[PBEsol] In4Te2SeS (space group Fmm2): lattice parameter a = 6.881 Å, b-axis length = 11.38 Å, c-axis length = 11.49 Å, density = 6.093 g/cm³, mean nearest-neighbor separation = 2.822 Å, shortest center-to-vertex distance in the Se coordination polyhedron = 2.637 Å
[PET-OMat-S (machine-learned potential)] ordered Cd0.5Zn0.5O (space group #160): mean atomic volume = 14.6 Å^3/atom
[PBE] ScTaO4 (space group P21), +1% uniaxial strain along [100]: calculated energy band gap = 3.17 eV
[HSE06] La2GeSiO7 (space group #8): calculated min. direct gap = 5.993 eV
[PBE] α-titanium monoxide: mean atomic volume = 10.9 Å^3/atom; vs measured: volume 10.80 Å³/atom (diffraction)
[r2SCAN] Al2Cd4AgIr (space group #160): density of states N(E) averaged over approximately EF ± 0.2 eV = 0.348 states/eV per atom
[RPBE] NbTiN2 (space group #123): density of states N(E) averaged over approximately EF ± 0.2 eV = 0.467 states/eV per atom, avg. Fermi velocity vF = 7.877 10⁵ m/s
[r2SCAN] rock-salt CaO (space group Fm-3m): calculated energy band gap = 4.19 eV; vs measured: band gap 6.9 eV (rocksalt)
[PBE] VN (space group P63/mmc), +1% biaxial strain in the (0001) plane: lattice parameter a = 2.778 Å, c-axis length = 10.55 Å, density = 6.115 g/cm³, mean nearest-neighbor separation = 2.073 Å, shortest center-to-vertex distance in the V coordination polyhedron = 2.070 Å, longest V bond length in the first coordination shell = 2.084 Å; vs measured: unstrained VN (cubic, Fm-3m): density 6.11 g/cm³
[SevenNet-0 (machine-learned potential)] ordered In0.5Ga0.5P (space group #115), on the lattice of InGaAs2: Voigt–Reuss–Hill shear modulus = 28.92 GPa, E_Hill = 66.20 GPa, elastic constant C11 = 71.81 GPa, elastic constant C12 = 11.26 GPa, elastic constant C13 = 12.28 GPa, elastic constant C33 = 64.50 GPa
[PBEsol] NaNbO3 (space group R3c), +2.4% biaxial strain in the (0001) plane: mean atomic volume = 12.3 Å^3/atom; vs measured: unstrained NaNbO3 (R3c): volume 11.93 Å³/atom (84 K, diffraction)
[PBEsol] cubic BaZrO3 (space group Pm-3m), started as P4mm: ΔHf = -3.40 eV/atom; vs measured: formation enthalpy -1779.5 kJ/mol (298 K)
[rev-vdW-DF2] Ge2Si3C3Sn2 (space group #156): lattice parameter a = 3.286 Å, c-axis length = 17.83 Å, density = 5.010 g/cm³, mean nearest-neighbor separation = 2.085 Å
[r2SCAN] beta-tin Si (space group I41/amd): longitudinal wave velocity of the polycrystalline aggregate = 7.662 km s⁻¹, isotropic aggregate VS = 4.136 km s⁻¹, Debye temperature (elastic) = 553.8 K; vs measured: Si (Fd-3m): longitudinal speed of sound 9.05 km/s, Debye temperature 640 K (bulk value); Si (diamond, Fd-3m): transverse speed of sound 5845 m/s (298 K)
[LDA] SnTiO4 (space group #186) (remark: doubtful: it includes the strain energy of another functional's geometry): ΔHf = -2.27 eV/atom
[r2SCAN] Sn3GeO8 (space group Cmmm): bulk elastic modulus = 226 GPa